Simulation summary

Formula; Symmetry; Case; Theory; Result; experimental value
Ca₂YSbO₆; #14; -; r²SCAN; electronic permittivity by r2SCAN 3.70; -
SrGaGeH; #156; -; r²SCAN+rVV10; calculated band gap 0.8 eV; -
MgGeTeO₆; #102; -; r²SCAN; formation energy -1.8 eV per atom; -
KBaSb; #189; -; r²SCAN+rVV10; calculated band gap 1.0 eV; -
Ga₄GeSb₂Te; #121; -; AMSET without the carriers' screening of phonons (r²SCAN's bands fitted to HSE06's, with spin-orbit coupling); "Seebeck coefficient with 10¹⁹ electrons per cm³ at 600 K by AMSET -222 μV/K; rate at which polar phonons scatter electrons in the pure crystal at 600 K 12.5 per ps; share of polar phonons in the pure crystal's scattering of electrons at 600 K 78 %; conductivity with 10¹⁹ electrons per cm³ at 600 K by AMSET 722 S/cm"; -
CaLaMnNbO₆; #7; -; r²SCAN+U; formation energy -3.2 eV per atom; -
BiSc(BO₃)₂; #148; -; strained cells' levels (r²SCAN, without spin-orbit coupling); electrons' deformation potential 4.9 eV; -
MnSn₄; #139; -; r²SCAN+rVV10; volume 25 Å³ per atom; -
HfTa3Si2; Fmm2; -; r²SCAN; calculated band gap 0.0 eV; -
ScHfN; #156; (10-12) surface; GGA-PBEsol; surface energy 1.7 J/m²; -
ordered GeTe₀.₇₅S₀.₂₅; #160; -; r²SCAN; bulk modulus 31 GPa; -
Fe5AlSi4; P4/mmm; -; r²SCAN; "root-mean-square Fermi velocity 5.83 10⁵ m/s; plasma frequency along a 4.38 eV; plasma frequency along b 4.38 eV; plasma frequency along c 3.20 eV"; -
Pd2In; Pnma; -; r²SCAN; formation energy -0.6 eV per atom; formation enthalpy -181.2 kJ/mol, or -0.6261 eV/atom (powder, 320 K, liquid-tin solution calorimetry)
Ag₂HgGeSe₂S₂; #5; -; r²SCAN; "electron-phonon coupling λ with 0.05 holes per atom in r2SCAN 0.427; logarithmic mean energy of the phonons that couple with 0.05 holes per atom in r2SCAN 6.7 meV; superconducting temperature by anisotropic theory with 0.05 holes per atom in r2SCAN 0.4 K; superconducting temperature with 0.05 holes per atom in r2SCAN 0.4 K"; -
AgBe₂AlTe₄; #121; -; Boltzmann equation in r²SCAN+rVV10; "share of the lattice thermal conductivity that is tunnelling between modes at 300 K by the Boltzmann equation in r2SCAN 1.03 %; ratio of the best direction's lattice thermal conductivity to the worst's at 300 K by the Boltzmann equation in r2SCAN 1.23; lattice thermal conductivity in its worst direction at 300 K by the Boltzmann equation in r2SCAN 5.86 W/(m K); mean width of the phonons, as a share of their frequency, at 300 K by the Boltzmann equation in r2SCAN 0.92 %; mean lattice thermal conductivity at 300 K by the Boltzmann equation in r2SCAN 6.75 W/(m K)"; -
SrMg₂P₂; #164; -; r²SCAN; formation energy -1.2 eV per atom; -